MgS (space group F-43m) / r²SCAN+D4 / one-third of the trace of the high-frequency dielectric tensor 3.761 / zero-frequency electronic refractive index (directional average) 1.939 / birefringence Δn (n$_e$ − n$_o$) 0.000 [measured: MgS (halite type, Fm-3m): refractive index 2.272 (at 589 nm); MgS (rock-salt, Fm-3m): electronic permittivity 5.11]
Hf2Ti4CN5 (space group P3m1) / DFT (PBEsol) (remark: without LO-TO splitting) / highest Γ-point phonon frequency 660 cm-1
Ge2S3 (space group R-3), +2% uniaxial strain along [0001], other dimensions held / r²SCAN+rVV10 / total energy per atom referenced to zero strain 0.453 meV per atom / axial stress under uniaxial loading (tensile positive) 0.316 GPa
Zn$_2$Cu$_2$MgSr (space group P$\bar{3}$m1, trigonal) / hybrid DFT (HSE06) (remark: without LO-TO splitting) / highest Γ-point phonon frequency 240 cm-1
In$_4$NP$_2$As (space group P$\bar{4}$m2, tetragonal) / PET-OMat-S (machine-learned potential) / compression modulus 64 GPa
PtPdSr$_2$Ge$_6$ (space group Amm2, orthorhombic) / DFT (PBEsol) / average DOS within approximately ±0.2 eV of the Fermi level 0.359 states/eV per atom / polycrystalline shear modulus in the Voigt-Reuss-Hill approximation 32.01 GPa / VRH-averaged elastic modulus E 85.43 GPa / ν$_{VRH}$ 0.334 / polycrystalline longitudinal elastic wave velocity v$_l$ 4.144 km/s / polycrystalline shear wave velocity 2.067 km/s
SnO$_2$ (space group Pnma, orthorhombic) / WC / calculated VBM–CBM gap 1.58 eV [measured: SnO2 (rutile, P42/mnm): band gap 3.5 eV]
V$_2$Sr$_2$BaO$_8$ (space group R3m, rhombohedral) / hybrid DFT (HSE06) / calculated VBM–CBM gap 5.45 eV
In2AlAsSb2 (space group P3m1) / DFT (r2SCAN) / volume per atom 30.9 A^3/atom
TiZrBa$_2$O$_6$ (space group Fm$\bar{3}$m, cubic), +1.5% uniaxial strain along [111], other dimensions held / WC / calculated minimum vertical band gap 2.270 eV
ZnHg$_4$S$_5$ (space group I$\bar{4}$m2, tetragonal) / DFT (PBEsol) / ΔH$_f$ -0.31 eV per atom
WSrBa$_2$O$_6$ (space group R$\bar{3}$, rhombohedral) / DFT (r2SCAN) (remark: doubtful: it includes the strain energy of another functional's geometry) / ΔH$_f$ -3.02 eV per atom
Al$_2$InN$_3$ (space group Cc, monoclinic) / DFT (PBEsol) / volume per atom 11.9 A^3/atom
Mg$_4$SrBa (space group F$\bar{4}$3m, cubic) / WC / average DOS within approximately ±0.2 eV of the Fermi level 0.911 states/eV per atom
AlRhW (space group P3$_1$12, trigonal) / mBEEF / volume per atom 14.3 A^3/atom
antiperovskite Ca3SnO (space group Pm-3m), -4.5% uniaxial strain along [111], other dimensions held / hybrid DFT (HSE06) / calculated minimum vertical band gap 0.317 eV / total energy per atom referenced to zero strain 20.51 meV per atom / axial stress under uniaxial loading (tensile positive) -6.804 GPa
AuMo$_7$ (space group P4/mmm, tetragonal) / DFT (r2SCAN) / average DOS within approximately ±0.2 eV of the Fermi level 0.838 states/eV per atom
Hf3ZrN4 (space group Pmm2) / rev-vdW-DF2 (remark: doubtful: it includes the strain energy of another functional's geometry) / ΔH$_f$ -2.06 eV per atom
zircon VLuO$_4$, +1.2% uniaxial strain along [001] / DFT (PBEsol) / minimum optical phonon frequency ω$_{min}$ at the Γ point (imaginary modes negative) 95.64 cm-1 / one-third of the trace of the high-frequency dielectric tensor 4.497 / zero-frequency electronic refractive index (directional average) 2.121 / birefringence Δn (n$_e$ − n$_o$) 0.195
Zn$_2$Pt$_3$Mo (space group P4/mmm, tetragonal) / DFT (PBEsol) / volume per atom 14.3 A^3/atom
Ca$_3$SSe$_2$ (space group Immm, orthorhombic) / DFT (PBEsol) / zero-frequency electronic refractive index (directional average) 2.374
TaZrAg (space group Cmme, orthorhombic) / PET-OMAD-S (machine-learned potential) / minimum optical phonon frequency ω$_{min}$ at the Γ point (imaginary modes negative) 20.84 cm-1
Na$_2$GeN$_2$ (space group I4/mmm, tetragonal), +0.75% biaxial strain in the (100) plane / DFT (PBEsol) (remark: without LO-TO splitting) / highest Γ-point phonon frequency 948 cm-1
Zn$_2$Mg$_2$S$_3$Te (space group R3m, rhombohedral) / TM (remark: doubtful: the cell isn't fully relaxed) / volume per atom 23.0 A^3/atom
HKRb2Te (space group P4/mmm, tetragonal) / DFT-LDA / hole effective mass m$_h$* harmonically averaged over directions 0.621 m₀
SrBaTe$_2$ (space group R$\bar{3}$m, rhombohedral) / DFT (PBEsol) / ΔH$_f$ -1.76 eV per atom
Zn$_6$SeTe$_5$ (space group P$\bar{4}$m2, tetragonal) / B3PW91 / calculated VBM–CBM gap 2.49 eV
IrVGe (space group F$\bar{4}$3m, cubic) / hybrid DFT (HSE06) / volume per atom 16.1 A^3/atom
Ca$_2$N$_2$S (space group C2/c, monoclinic) / HISS / volume per atom 18.1 A^3/atom
Cu$_2$RhBa (space group R3m, rhombohedral) / DFT (PBEsol) / C$_{13}$ 20.90 GPa / C$_{33}$ 111.3 GPa / C$_{44}$ 7.62 GPa / Drude ħω_p (rms average over x, y and z) 4.220 eV / intraband plasma frequency ω$_p$ (E ∥ ab) 4.896 eV / c-axis unscreened plasma energy 2.341 eV
Cu$_2$MgSiSe$_4$ (space group I$\bar{4}$2m, tetragonal) / BEEF-vdW / volume per atom 23.1 A^3/atom [measured: Cu2MgSiSe4 (Pmn21): volume 21.98 Å³/atom (293 K, diffraction)]
SrLiN (space group P4$_2$/mmc, tetragonal) / hybrid DFT (HSE06) / calculated minimum vertical band gap 1.761 eV